PET-OMat-S (machine-learned potential) gives TiVO3 [#148] (+2% biaxial strain in the (11-20) plane, other dimensions held) an energy relative to the unstrained cell of 9.158 meV/atom and a mean in-plane stress, positive in tension of 6.421 GPa.
LDA gives ScHS2 [Cmc21] (remark: doubtful: it includes the strain energy of another functional's geometry) a formation energy of -1.4 eV per atom.
LAK predicts that Pt2Pd3Ge2Si3 [#156] (at 5 GPa) has a density of states within about 0.2 eV of the Fermi level of 0.376 states/eV per atom.
r²SCAN gives Cr5B2Si [#140] (on the lattice of V5B2Si) a mean distance to the nearest neighbour of 2.172 Å and a mean distance from the Cr site to its first shell of neighbours of 2.372 Å.
PBEsol predicts that FeIr2Ni [#187] (remark: doubtful) has a density of states within about 0.2 eV of the Fermi level of 1.114 states/eV per atom.
rev-vdW-DF2 predicts that CrPtS4 [#10] (+1.5% uniaxial strain along [001]) has a density of states within about 0.2 eV of the Fermi level of 0.428 states/eV per atom, a spin polarisation near the Fermi level of 43.29 %, a largest spin moment on one atom of 2.497 μB, an energy relative to the unstrained cell of 1.225 meV/atom and a uniaxial stress, positive in tension of 1.574 GPa.
PBEsol+D3(BJ) gives elpasolite Cs2LiLaCl6 (at 4 GPa) a lowest optical phonon at the zone centre (negative if imaginary) of 23.92 cm⁻¹.
r²SCAN predicts that PbCd4S5 [#12] has a mean distance from the S site to its 6 nearest neighbours of 2.780 Å.
PBE+D3(BJ) predicts that ordered In2Te2.5S0.5 [#8] (remark: doubtful: it includes the strain energy of another functional's geometry) has a formation energy of -0.3 eV per atom.
PBE gives Ge2Bi2Te5 [#8] a volume of 34 Å³ per atom.
PBE gives SnZnO2 [#156] a volume of 17 Å³ per atom.
PBE+D3(BJ) gives Ta2NbMoSe8 [#44] a volume of 21 Å³ per atom.
PBE predicts that VMoCrNi9 [#160] has a largest spin moment on one atom of 2.440 μB.
r²SCAN gives LaScAlN3 [#156] a computed smallest direct gap of 0.926 eV.
PBE gives LaLuO3 [P3m1] a density of 8.168 g/cm³, a mean distance to the nearest neighbour of 2.279 Å, a lattice constant a of 3.764 Å, a lattice constant c of 5.996 Å and a mean distance from the Lu site to its 4 nearest neighbours of 2.186 Å.
MACE-MPA-0 (machine-learned potential) predicts that Cu2ScGaO4 [#164] has a volume of 12 Å³ per atom.
PBE+D3 gives defect chalcopyrite CdGa2Se4 a computed smallest direct gap of 1.401 eV. Experiment gives it a smallest direct gap of 2.43 eV (optical absorption).
MACE-MPA-0 (machine-learned potential) gives In2GaAlO6 [#187] (+3% uniaxial strain along [11-20]) an energy relative to the unstrained cell of 5.221 meV/atom and a uniaxial stress, positive in tension of 4.746 GPa.
PBE predicts that CdGeN2 [P3m1] (+3% biaxial strain in the (0001) plane, other dimensions held) (remark: doubtful) has a shortest distance from Ge to its first shell of neighbours of 1.803 Å and a longest distance from Ge to its first shell of neighbours of 1.803 Å.
MACE-MPA-0 (machine-learned potential) predicts that CdIn2Se2Te2 [#5] has a volume of 34 Å³ per atom.
PBE0@PBE gives ordered Hf0.5Zr0.5O2 [#14] a computed smallest direct gap of 6.438 eV.
LDA gives Hg7SeSTe5 [#8] a formation energy of -0.2 eV per atom.
GLLB-SC gives TiO2 [P3221] (on the lattice of SnO2) a computed smallest direct gap of 6.181 eV. In experiments on unstrained TiO2 (anatase, I41/amd), the smallest direct gap is 3.98 eV (experiment quoted from earlier work).
r²SCAN predicts that MoNbCN [P4/mmm] has a density of states within about 0.2 eV of the Fermi level of 0.541 states/eV per atom and a mean Fermi velocity of 6.311 10⁵ m/s.
PET-OMat-S (machine-learned potential) gives Ga2AlInO6 [#146] (-2% biaxial strain in the (0001) plane) a volume of 10 Å³ per atom.
PBEsol gives ZrPtSi [Pnma] (+1.5% biaxial strain in the (001) plane) a lowest optical phonon at the zone centre (negative if imaginary) of 73.81 cm⁻¹.
HSE06@PBE gives ZrGeO4 [#119] a computed band gap of 4.7 eV.
optB88-vdW predicts that cubic Cs2AgInBr6 (remark: without LO-TO splitting) has a highest zone-center phonon frequency of 166 cm⁻¹.
r²SCAN predicts that Ag2Cu2PCl [#99] (remark: doubtful: it relaxed to a cell whose proportions differ from the given one's by over 8%) has a volume of 18 Å³ per atom.
PBE predicts that ZrSi2CGe2 [#156] has a density of states within about 0.2 eV of the Fermi level of 0.472 states/eV per atom.
GFN1-xTB (tight binding) predicts that TaW3S8 [#25] (at 8 GPa) has a density of states within about 0.4 eV of the Fermi level of 0.278 states/eV per atom.
WC gives monoclinic ZrO2 [#14] (-2.25% biaxial strain in the (010) plane, other dimensions held) a mean electron effective mass of 1.29 electron masses.